According to r2SCAN, orthorhombic BrClCs2F8 in Immm has a Fröhlich coupling constant for holes of 14.71, a mean longitudinal optical phonon energy ħω_LO of 30 meV, an ε_∞ (polaron model input) of 2.45 and a static dielectric constant ε_0 in the Fröhlich polaron model of 7.0.
According to r2SCAN, LuAP (AlLuO3) has a B_0 of 221 GPa.
According to r2SCAN, tetragonal AgHf2Re in P4/mmm has a calculated band gap E_g of 0.00 eV.
According to r²SCAN+rVV10, trigonal BaBr2 in P-3m1 has a V/N of 41.1 Å³/atom. In the lab, BaBr2 (Pnma) shows a volume of 33.90 Å³/atom (diffraction).
According to r²SCAN+rVV10, for the best-conducting or the mean polarisation, trigonal In2MoS2 in P3m1 (wavelength: 633, thickness: 10) (remark: above a zero of ε1 at 2.64 eV that is too damped to count) has a lowest plasmon energy (best-conducting or mean polarization) of 9.20 eV.
At the PBEsol, Reuss's bound at 300 K level, NbBe2B2 in I4/mmm shows a PBEsol-calculated K_Reuss at 300 K of 211.9 GPa.
According to r2SCAN, Ca3In2N4 in Pnnm has a V/N of 15.4 Å³/atom.
According to HSE06, rhombohedral AsOYZn in R-3m has a calculated E_g (direct) of 1.55 eV. In the lab, AsOYZn (P4/nmm) shows a band gap of 1.9 eV (optical).
At the r²SCAN+D3 level, rhombohedral As2NbS2 in R-3m shows a ρ of 4.85 g/cc, an energy relative to the most stable decomposition products of 40 meV per atom and a density of states at the Fermi energy of 0.49 per eV per atom.
According to HSE06+D3, of the electrons alone, at long wavelengths, WTe2 in R3m has a birefringence δ of 0.932 and a real part of the refractive index of 3.900.
At the Boltzmann equation in r²SCAN level, orthorhombic BiLiMgO4 in Imma (temperature: 300) shows an average κ_L at 300 K (BTE, r2SCAN) of 9.16 W/mK.
According to r2SCAN, hexagonal B2Mg has a ρ of 2.66 g/cc and a density of states at the Fermi energy of 0.22 per eV per atom. Experiment gives it a density of 2.57 g/cm³.
At the r²SCAN+rVV10 level, tetragonal Br2HK in I4/mcm shows a calculated band gap E_g of 5.24 eV.
At the PBEsol level, orthorhombic Ge4KSr3 in Pmm2 shows a V/N of 28.6 Å³/atom.
According to r²SCAN+rVV10, orthorhombic Br2Si in Cmcm has a total magnetic moment per atom of 0.00 Bohr magnetons per atom.
According to r²SCAN+rVV10, Y6RuI10 in P-1 has a V/N of 36.6 Å³/atom.
According to r²SCAN+rVV10, hexagonal AlNiZr in P-62m has a ρ of 6.22 g/cc, an energy relative to the most stable decomposition products of -60 meV per atom, an E_coh per atom of 5.55 eV atom⁻¹ and a density of states at the Fermi energy of 0.34 per eV per atom.
At the r²SCAN+rVV10 level, LiPbInSe3 in Cmcm shows a total magnetic moment per atom of 0.00 Bohr magnetons per atom.
According to HSE06, NaZnP in P4/nmm has a calculated E_g (direct) of 1.80 eV.
According to phonons alone in r²SCAN, at 300 K, hexagonal CaNi2P2Sr in P63/mmc has an electron mean free path λ at 300 K (r2SCAN) of 8.6 nm.
At the HSE06 level, rhombohedral PdSSn in R3 shows a total magnetic moment per atom of 0.00 Bohr magnetons per atom.
According to r²SCAN+rVV10, chalcopyrite As2CdSi has a formation energy per atom of -0.19 eV atom⁻¹. As measured, it has a formation enthalpy of -74.5 kJ/mol.
According to r²SCAN, averaged at 300 K, tetragonal AsFeNTh in P4/nmm has an avg. m_h* of 0.67 mₑ.
According to r2SCAN, monoclinic Cl2I3Sc in C2/c has an optical dielectric constant of 4.73.
At the the Bethe-Salpeter equation (on r²SCAN's bands) level, cubic Na16O7 in Fm-3m (gap: G0W0) shows a lowest singlet exciton binding energy from the Bethe–Salpeter equation of 0.308 eV, a total oscillator strength of the lowest bright exciton of 4.49 per nm³, an oscillator strength of the first bright exciton along its strongest polarization direction of 4.5 per nm³ and a singlet–triplet exchange splitting of the lowest exciton of 327.7 meV.
According to r2SCAN, orthorhombic FeLi4Sb2 in Pma2 has a formation energy per atom of -0.49 eV atom⁻¹.
At the r²SCAN, harmonic level, orthorhombic Al2Cu3La in Cmmm shows a lowest optical phonon frequency ω_opt(Γ) in r2SCAN (< 0 if imaginary) of 111 cm-1, a r2SCAN maximum zone-center phonon frequency without the nonanalytic correction of 375 cm-1, a minimum r2SCAN phonon frequency at cell-doubling zone-boundary points (negative if imaginary) of 68 cm-1, a r²SCAN minimum phonon frequency (negative if imaginary, otherwise set to 0) of 0 cm-1, a highest r2SCAN phonon frequency of 387 cm-1 and a phonon DOS centroid (r2SCAN) of 171 cm-1.
According to HSE06, cubic CaF8Pb3 in Pm-3m has a calculated band gap E_g of 5.75 eV.
At the r2SCAN level, tetragonal Ge3Pt4Zn5 in P-42m shows a V/N of 17.3 Å³/atom.
At the r²SCAN+D4 level, orthorhombic AsHO2 in Pca21 shows a ρ of 3.30 g/cc and an energy relative to the most stable decomposition products of 26 meV per atom.
At the r2SCAN level, FTl-II shows an electron effective mass of 0.40 mₑ.
At the the Wannier-Mott model (on r²SCAN's masses and permittivity) level, KNaH2 in R-3m shows an excitonic binding energy E_B from the Mott–Wannier model of 0.754 eV and a Wannier exciton Bohr radius a_X of 3.5 Å.